Simulation summary

crystal; space group; method; cell volume per atom [Å^3/atom]; lab value
C12H16N6O20Zn; No. 2; r2SCAN+rVV10; 9.3; -
SrAl2As2; No. 194; r²SCAN; 24.8; -
ordered Hf0.25Zr0.75Si; No. 6; r²SCAN; 17.5; -
Ba2Cu3O4Cl2; No. 139; r2SCAN+U; 19.4; volume = 19.10 Å³/atom (diffraction)
Cu5AgAu6; No. 71; r²SCAN; 15.0; -
CsPb3Br7; No. 12; r2SCAN+rVV10; 34.1; -
KNa2PuI6; No. 146; r2SCAN+rVV10; 41.1; -
Na2ZrGeTe4; No. 10; r2SCAN+rVV10; 28.7; -
C12H18N2S4; No. 14; r2SCAN+rVV10; 9.8; volume = 10.36 Å³/atom (293 K, diffraction)
KCuTcCl6; P-31c; r2SCAN+rVV10; 25.9; -
C22H36N4O12; No. 2; r2SCAN+rVV10; 8.4; -
RbNa2B6O10Br; No. 62; r²SCAN; 12.9; volume = 12.87 Å³/atom (296 K, diffraction)